First-principles data

formula & space group & case & functional & remark & result & observed \\
\hline
MgPdGa & P-6m2, hexagonal & - & r2SCAN+SOC & doubtful & density of states within about 0.4 eV of the Fermi level 0.307 states/eV per atom & - \\
zinc-blende HgSe & F-43m, cubic & Ir incorporated on the Hg sublattice, 1-in-16 replacement & GGA-PBEsol & - & substitution energy 2.1 eV & - \\
rock-salt SrS & Fm-3m, cubic & - & HSE & - & volume 27 Å³/atom & volume 27.27 Å³/atom (diffraction) \\
Sn3O4 & P21/c, monoclinic & Pt incorporated on the Sn sublattice (6-fold site), 1-in-12 replacement & HSE & doubtful: it includes the strain energy of another functional's geometry & substitution energy 3.7 eV & - \\